Simulation summary

compound  space group  system  measured  method  remark  ionization energy [eV]
lithium niobium bismuth oxide Li<sub>2</sub>NbBiO<sub>6</sub>  R-3, rhombohedral  (11-20)-oriented surface, 7.8 Å slab  -  PBEsol  -  7.0
tungsten molybdenum sulfide WMo<sub>2</sub>S<sub>6</sub>  -  two-dimensional structure  -  PBE  -  5.9
stishovite (SiO2)  P42/mnm  (100) surface, 4.2 Å film  SiO2 (amorphous): ionisation energy 9.4 eV  HSE06@PBE  -  10.3
CdTeMoO6  P-421m  sheet, 1 layer  -  rev-vdW-DF2  -  8.2
wurtzite GaP  P63mc  (11-20) surface, 3.8 Å film  GaP (F-43m): ionisation energy 6.01 eV  PBEsol  -  5.8
wurtzite cadmium selenide (10-10)  P6<sub>3</sub>mc, hexagonal  14.9 Å slab  CdSe (P63mc): ionisation energy 6.62 eV (photoemission)  PBE+D3(BJ)  -  5.7
ordered In<sub>0.8</sub>Al<sub>0.2</sub>As<sub>0.4</sub>Sb<sub>0.6</sub> (11-20)  R3m, rhombohedral  6.8 Å slab  -  PBEsol  -  4.8
ordered W<sub>0.5</sub>Mo<sub>0.5</sub>SSe  Cm, monoclinic  two-dimensional structure, 1L  -  MS2  -  5.6
bismuth disulfide (001)  C2/m, monoclinic  13.2 Å slab  -  PBE  -  5.1
1T-platinum diselenide  P-3m1, trigonal  two-dimensional structure, 2-layer-thick film  -  PBE  -  4.7
ordered InSe<sub>0.5</sub>S<sub>0.5</sub>  P6<sub>3</sub>mc, hexagonal  two-dimensional structure, 3-layer-thick film  -  PBE+D3(BJ)  doubtful  6.0
Zn<sub>3</sub>O<sub>2</sub>S (100)  Imm2, orthorhombic  5.2 Å slab  -  HSE06@PBE  -  7.2
ordered Zn<sub>0.5</sub>Hg<sub>0.5</sub>S<sub>0.5</sub>Se<sub>0.5</sub> (11-20)  P3m1, trigonal  4.1 Å slab  -  PBE  -  6.0
CsReN<sub>2</sub>F<sub>2</sub> (001)  C2/c, monoclinic  6.1 Å slab  -  PBEsol  -  5.4
SrCa2F6  P-3m1  (10-10) surface, 10.2 Å film  -  PBEsol  -  7.3
HfSSe  P2<sub>1</sub>/m, monoclinic  two-dimensional structure, 2-layer-thick film  -  PBE+D3(BJ)  -  5.8
GeSi<sub>4</sub>C (010)  Cm, monoclinic  3.6 Å slab  -  PBEsol  -  5.1
W<sub>2</sub>MoS<sub>4</sub>Se<sub>2</sub>  Cm, monoclinic  two-dimensional structure, 2-layer-thick film  -  HSE06@PBE  doubtful  5.8
barium hydride chloride  -  thin film exposing the (100) face, around 9 angstroms thick, outermost barium swapped out for lead  -  RPBE  -  5.0
indium phosphide (110)  -  4.2 Å slab  ionisation energy 5.69 eV ((110) face, photothreshold)  r2SCAN  -  5.6
orthorhombic ZnSb  Pbca  (001) surface, 12.1 Å film  -  r2SCAN  -  4.7
CdZnSe2  R3m  (11-20) surface, 6.2 Å film  -  WC  -  5.7
ordered Sn<sub>0.5</sub>Ge<sub>0.5</sub> (110)  F-43m, cubic  4.4 Å layer with hydrogen surface passivation  -  PBE  -  4.9
cubic boron arsenide (110)  F-43m, cubic  8.5 Å slab  -  PBE  -  5.2